First-principles data

We ran PBEsol on HgSrS2O8 in R-3 and found that its volume per atom is 13 A^3/atom. When Cd2Ga3 in R-3m is calculated with r²SCAN, the volume per atom is 20 A^3/atom. We ran r²SCAN on GaYSiGe in P4/mmm and found that its volume per atom is 19 A^3/atom. As measured, TiCu (P4/nmm) has a volume of 14.22 Å³/atom (diffraction). We ran PBEsol+D3(BJ)-ATM on γ-TiCu in P4/nmm and found that its volume per atom is 13 A^3/atom. We ran HSE06+D3(BJ) on Mo2Re2S7Se in P3m1 (at 1.5 GPa) and found that its volume per atom is 16 A^3/atom. When Cd2Hg2STe3 in P3m1 is calculated with rev-vdW-DF2, the volume per atom is 34 A^3/atom. When Rh6FeCuGa8 in I4/mmm is calculated with MACE-MPA-0 (machine-learned potential), the volume per atom is 14 A^3/atom. We ran PET-OMat-S (machine-learned potential) on Ni6CoW in P4/mmm and found that its volume per atom is 11 A^3/atom. When BeZnHg3Te5 in Pm (-1% biaxial strain in the (001) plane) is calculated with HSE06, the volume per atom is 31 A^3/atom. In the lab, C6H6N2O4S (Cc) shows a volume of 10.65 Å³/atom (291 K, diffraction). When C6H6N2O4S in Cc is calculated with r2SCAN+D3(BJ), the volume per atom is 10 A^3/atom. We ran r²SCAN on Ni3CuPt6Ru6 in Fmm2 and found that its volume per atom is 14 A^3/atom. When MnAsSiO in Pmma is calculated with r²SCAN (remark: not the ground state; doubtful: it relaxed to a cell whose proportions differ from the given one's by over 8%), the volume per atom is 15 A^3/atom. When Co7Mn6 in R-3m is calculated with MEAM (force field), the volume per atom is 12 A^3/atom. We ran LDA on ordered Ga0.25Al0.75Sb in P-43m and found that its volume per atom is 28 A^3/atom. When ScMgSi6 in P4/mmm is calculated with PBEsol, the volume per atom is 15 A^3/atom. We ran HSE06 on LiAgIn2Se4 in I-4 (+2% biaxial strain in the (100) plane) and found that its volume per atom is 28 A^3/atom. When Co2LiSi in Fm-3m is calculated with vdW-DF, the volume per atom is 11 A^3/atom. We ran MACE-MPA-0 (machine-learned potential) on Hf9Mg2CaN3 in P-3m1 and found that its volume per atom is 18 A^3/atom. When neptunium trifluoride (NpF3) in P63/m is calculated with r²SCAN, the volume per atom is 16 A^3/atom. We ran r²SCAN on BaSrPt2O6 in P3m1 and found that its volume per atom is 15 A^3/atom. We ran EAM (force field) on Pd3PtFe4 in C2/m and found that its volume per atom is 13 A^3/atom. When TiMnInC in P63mc is calculated with r2SCAN+rVV10, the volume per atom is 14 A^3/atom. We ran PBEsol on VCsSe2 in C2/c (spins antiparallel between neighbouring (010) planes) and found that its volume per atom is 32 A^3/atom. In experiments on ZnBa2S3 (Pnma), the volume is 26.74 Å³/atom (diffraction). When ZnBa2S3 in Pnma is calculated with PET-OMat-S (machine-learned potential), the volume per atom is 28 A^3/atom. When SnInTa4C2 in P-6m2 is calculated with PET-OMAD-S (machine-learned potential), the volume per atom is 15 A^3/atom. Experimentally, unstrained Fe3Ge (P63/mmc) has a volume of 12.21 Å³/atom (diffraction). When D019 Fe3Ge in P63/mmc (-1.2% uniaxial strain along [0001]) is calculated with PBEsol, the volume per atom is 12 A^3/atom. When PdSr3La in I4mm is calculated with PBEsol, the volume per atom is 42 A^3/atom. When Al4Ti3Ru in P4/mmm is calculated with PBEsol, the volume per atom is 15 A^3/atom. We ran PBEsol on niobium disulfide (NbS2) in P42/mnm and found that its volume per atom is 20 A^3/atom. We ran PBEsol on ordered Ba2Sn0.5Ge0.5Bi2 in Cm ((010) in-plane biaxial strain of +1.2%) and found that its volume per atom is 37 A^3/atom. In experiments on V (Im-3m), the volume is 13.85 Å³/atom (diffraction). When body-centered cubic vanadium is calculated with MEAM (force field), the volume per atom is 14 A^3/atom. We ran PET-OMat-S (machine-learned potential) on CoTiGe in P-62m (pressure: 2.5 GPa) and found that its volume per atom is 14 A^3/atom.